| crystal | symmetry | system | functional | remark | result | expt. |
|---|---|---|---|---|---|---|
| LiZrRhPb | F-43m | on the lattice of LiZrRhSn | GGA-PBEsol | - | softest optical mode frequency at q = 0 (negative if unstable) 159.3 cm⁻¹ | - |
| CuCd | Pnma | - | HSE06 | - | softest optical mode frequency at q = 0 (negative if unstable) 51.27 cm⁻¹ | - |
| trigonal In2AgAuCu | P3m1, #156 | - | r²SCAN | without LO-TO splitting | maximum zone-center phonon frequency (no LO-TO splitting) 183 cm⁻¹ | - |
| rhombohedral NiIrBa2 | R3m, #160 | - | r2SCAN+D3(BJ) | - | ΔE_f -0.15 eV/atom | - |
| A15 Cr3Si | - | -2% (111) biaxial strain | r²SCAN | - | softest optical mode frequency at q = 0 (negative if unstable) 225.4 cm⁻¹ | - |
| tetragonal EuC2 | I4/mmm, #139 | - | HSE12s | - | magnetic moment 2.33 Bohr magnetons per atom | EuC2 (C2/c): saturation moment per atom 2.233 μB (ceramic, 2.5 K, vibrating sample magnetometry up to 14 T) |
| monoclinic In2CuAg3 | Pm, #6 | - | PBEsol+D3(BJ) | doubtful: it includes the strain energy of another functional's geometry | ΔE_f -0.01 eV/atom | - |
| monoclinic ScYC | P2/m, #10 | +2.4% uniaxial deformation along [010] | GGA-PBEsol | - | N(E) within ~0.2 eV of E_F 0.939 states/eV per atom; strain energy 5.018 meV per atom; tension-positive uniaxial stress 3.173 GPa | - |
| trigonal In4NP2Bi | P3m1, #156 | - | r²SCAN | - | density ρ 6.022 g/cm³; average nearest-neighbor distance ⟨d_NN⟩ 2.452 Å; unit-cell edge length a 4.115 Å; unit-cell edge length c 13.99 Å; average distance from the Bi site to its 4 nearest neighbors 2.854 Å | - |
| tetragonal WO3 | P4/ncc, #130 | +2% (001) biaxial strain | HISS | - | computed energy band gap 2.34 eV | WO3 (P21/c): band gap 2.7 eV (n-type) |
| tetragonal ZrNi2Ge2 | I4/mmm, #139 | - | GGA-PBEsol | - | ΔE_f -0.63 eV/atom | - |
| Ga4SnSb2S | I-42m | - | r2SCAN0 | - | computed minimum direct band gap 1.445 eV | - |